Simulation summary

We ran PBEsol on Al<sub>3</sub>Ni [#139] and found that its mass per unit volume is 4.172 g/cm³, its mean nearest-neighbor separation is 2.692 Å, its lattice constant a is 3.807 Å, its c-axis lattice parameter is 7.670 Å and its mean Ni-site bond distance (CN = 12) is 2.699 Å. In the lab, Al3Ni (Pnma) shows a density of 4 g/cm³.
When Al<sub>2</sub>GaInO<sub>6</sub> [#146] is calculated with rSCAN (remark: doubtful: it includes the strain energy of another functional's geometry), the enthalpy of formation is -2.57 eV atom⁻¹.
When MnTe [#225] (+1.5% equibiaxial strain in (111)) is calculated with RPBE (remark: not the ground state), the total density of states (TDOS) at E<sub>F</sub> is 0.479 states/eV per atom, the avg. Fermi velocity v<sub>F</sub> is 4.955 10⁵ m/s, the spin polarization near E<sub>F</sub> is 13.06 %, the largest local magnetic moment (spin contribution) is 4.441 μB, the energy difference ΔE with respect to the unstrained lattice is 2.504 meV atom⁻¹ and the half-trace of the in-plane stress tensor (compression negative) is 1.123 GPa. Experiment gives unstrained MnTe (NiAs type, P63/mmc) an ordered moment of 5 μB (for Mn).
We ran PET-MAD-S 1.6 (machine-learned potential) on NiB [Cmcm] and found that its volume is 7.9 Å3/atom. Experimentally, NiB (Cmcm) has a volume of 8.02 Å³/atom (diffraction).
When Al<sub>2</sub>CdCSi [#156] (pressurized to 3 GPa) is calculated with LAK, the calculated E<sub>g</sub> is 0.00 eV.
We ran r2SCAN on Zn<sub>3</sub>Cd<sub>5</sub>S<sub>4</sub>Se<sub>4</sub> [#8] and found that its lattice constant a is 27.18 Å, its unit-cell parameter b is 4.104 Å, its c-axis lattice parameter is 7.136 Å, its mass per unit volume is 5.036 g/cm³, its mean nearest-neighbor separation is 2.491 Å and its β (conventional cell) is 95.11 degrees.
We ran LDA on Zn<sub>3</sub>Cd<sub>2</sub>MgSe<sub>6</sub> [#157] (+2.4% strain along [1-100], no Poisson relaxation) and found that its hole effective mass (harmonic mean over directions) is 0.251 m₀, its energy difference ΔE with respect to the unstrained lattice is 3.676 meV atom⁻¹ and its axial stress under uniaxial loading (tensile positive) is 2.018 GPa.
When L10 PdFe is calculated with LDA (VWN), the density of states within about 0.2 eV of the Fermi energy is 0.649 states/eV per atom, the spin polarization near E<sub>F</sub> is -58.44 % and the largest local magnetic moment (spin contribution) is 2.826 μB. Measurements on it find an ordered moment of 3.01 μB (for Fe, extrapolated from room temperature to 0 K, by neutron diffraction).
We ran SevenNet-l3i5 (machine-learned potential) on NiAu<sub>2</sub>Fe [#123] (remark: doubtful: it relaxed to a cell whose proportions differ from the given one's by over 8%) and found that its C11 is 151.4 GPa, its C12 is 173.9 GPa, its C13 is 159.4 GPa, its C33 is 188.9 GPa and its C44 is 66.78 GPa.
When Sn<sub>2</sub>CaSrO<sub>6</sub> [#121] is calculated with PBE, the conduction-band effective mass is 0.29 m₀.
We ran vdW-DF2 on TiSi<sub>2</sub>O<sub>6</sub> [#21] (remark: doubtful: it includes the strain energy of another functional's geometry) and found that its enthalpy of formation is -3.01 eV atom⁻¹.
When Cu<sub>2</sub>YKO<sub>4</sub> [#38] is calculated with PBE (remark: doubtful), the largest local magnetic moment (spin contribution) is 0.182 μB.
When VSe<sub>2</sub> [#164] is calculated with PBE+D3(BJ), the enthalpy of formation is -0.69 eV atom⁻¹.
We ran PBE on WRuO<sub>5</sub> [#38] (ε<sub>biax</sub> = +2.25% in the (010) plane, all other strains zero) and found that its density of states within about 0.2 eV of the Fermi energy is 0.293 states/eV per atom.
We ran HSE06@PBE on a sheet of SnCdSe2 (+1.5% uniaxial strain along a shortest lattice vector) (remark: doubtful) and found that its IP is 5.86 eV.
When Ca3LaGe8 [P-4m2] is calculated with PBE, the enthalpy of formation is -0.47 eV atom⁻¹.
When MoP [#194] is calculated with PBEsol, the density of states within about 0.2 eV of the Fermi energy is 0.431 states/eV per atom.
When SrBaF<sub>2</sub>Cl<sub>2</sub> [#74] (ε_[010] = -0.5%, uniaxial) is calculated with HSE06@PBE, the calculated lowest direct band-gap energy E<sub>dir</sub> is 7.085 eV.
We ran r2SCAN on WTiO<sub>4</sub> [#119] (using the NbWO<sub>4</sub> cell parameters) and found that its density of states within about 0.2 eV of the Fermi energy is 0.380 states/eV per atom.
We ran LDA on Zn<sub>3</sub>Mg<sub>2</sub>O<sub>5</sub> [#119] and found that its calculated lowest direct band-gap energy E<sub>dir</sub> is 1.483 eV. Measurements on Zn0.6Mg0.4O (alloy, wurtzite, P63mc) find an optical gap of 4.35 eV (film, 298 K, approximate, excitonic absorption edge, barrier layers, optical transmittance).
When HfZr3 [P63/mmc] (-1.6% biaxial strain in the (0001) plane) is calculated with PBEsol, the density of states within about 0.2 eV of the Fermi energy is 0.962 states/eV per atom and the half-trace of the in-plane stress tensor (compression negative) is -2.844 GPa.
When 24R-SiC [#160] (ε<sub>biax</sub> = +2.4% in the (10-10) plane, all other strains zero) is calculated with MEAM (force field), the energy difference ΔE with respect to the unstrained lattice is 19.69 meV atom⁻¹ and the half-trace of the in-plane stress tensor (compression negative) is 12.11 GPa.
When AgInBi [Imm2] is calculated with SCAN (remark: doubtful: it includes the strain energy of another functional's geometry), the enthalpy of formation is 0.16 eV atom⁻¹.
When Sb<sub>2</sub>GaP<sub>3</sub> [#156] is calculated with PBEsol (remark: doubtful: it relaxed to a cell whose proportions differ from the given one's by over 8%), the lowest q = 0 optical phonon frequency ν<sub>opt</sub> (minus sign if imaginary) is -29.03 1/cm.
We ran LDA on WSeTe [#187] (remark: doubtful: it includes the strain energy of another functional's geometry) and found that its enthalpy of formation is -0.25 eV atom⁻¹.
We ran PBEsol on CdTiO2Se [P4/mmm] and found that its enthalpy of formation is -1.68 eV atom⁻¹.
When In<sub>4</sub>P<sub>3</sub>Cl<sub>3</sub> [#8] is calculated with LDA, the density of states within about 0.2 eV of the Fermi energy is 0.153 states/eV per atom.
We ran revPBE on MoTiC [#156] and found that its density of states within about 0.2 eV of the Fermi energy is 0.610 states/eV per atom and its avg. Fermi velocity v<sub>F</sub> is 2.001 10⁵ m/s.
When Ti<sub>2</sub>N<sub>2</sub>O [#36] (ε_[100] = +0.5%, uniaxial) is calculated with PET-OMAD-S (machine-learned potential), the volume is 16.2 Å3/atom.
We ran PBEsol on Ag2Li2Ta3NbO12 [R3] and found that its enthalpy of formation is -2.37 eV atom⁻¹.
When MoWV<sub>2</sub>S<sub>8</sub> [#25] (-1.5% equibiaxial strain in (010)) is calculated with PBE+D3(BJ), the lattice constant a is 3.097 Å, the unit-cell parameter b is 11.85 Å, the c-axis lattice parameter is 5.370 Å, the mass per unit volume is 5.380 g/cm³, the mean nearest-neighbor separation is 2.343 Å and the shortest bond length from Mo to its first coordination sphere is 2.376 Å.
When InGa5P5Sb [P3m1] is calculated with MACE-MPA-0 (machine-learned potential) (remark: without LO-TO splitting), the highest Γ-point phonon frequency is 356 1/cm.